[HSE06] 2H-ScCuO2 (P63/mmc), (0001)-plane biaxial strain: +1.6%, cell clamped out of plane (remark: doubtful: the step to a band edge, which was taken from another method's bands, may not hold here): theoretical minimum direct band gap = 3.884 eV [measured: unstrained ScCuO2 (3-layer polytype, R-3m): optical gap 3.88 eV (powder, UV-vis absorption spectra)]
[PBE] orthorhombic La3AlO6 (Amm2) (remark: doubtful): m_e* = 0.79 m₀
[PET-OMat-S (machine-learned potential)] hexagonal WZrN2 (P63/mmc): polycrystalline shear modulus in the Voigt-Reuss-Hill approximation = 179.3 GPa, Young's modulus E in the Hill approximation = 446.9 GPa, single-crystal elastic constant C11 = 485.7 GPa, single-crystal elastic constant C12 = 170.7 GPa, single-crystal elastic constant C13 = 179.9 GPa, single-crystal elastic constant C33 = 633.0 GPa
[PBEsol] orthorhombic Cs3Cl2Br (Immm): a-axis lattice constant = 4.942 Å, b = 7.015 Å, c = 14.86 Å, theoretical density = 3.543 g cm⁻³, mean NN distance = 3.456 Å, min. Br–1NN distance = 3.508 Å
[WC] rhombohedral ordered Sc0.5In0.5N (R-3m): polycrystalline shear modulus in the Voigt-Reuss-Hill approximation = 108.7 GPa, Young's modulus E in the Hill approximation = 273.7 GPa, single-crystal elastic constant C11 = 375.8 GPa, single-crystal elastic constant C12 = 106.8 GPa, single-crystal elastic constant C13 = 96.90 GPa
[rev-vdW-DF2] orthorhombic NbWMo2S8 (Pmm2): bulk modulus K = 64 GPa
[HSE06@PBE] tetragonal MgGeO2 (P4mm), pressure: 3 GPa: theoretical minimum direct band gap = 2.453 eV
[SevenNet-0 (machine-learned potential)] hexagonal tin carbide (SnC) (P63mc), biaxially strained by +3% in the (0001) plane: mean atomic volume = 17.1 A^3/atom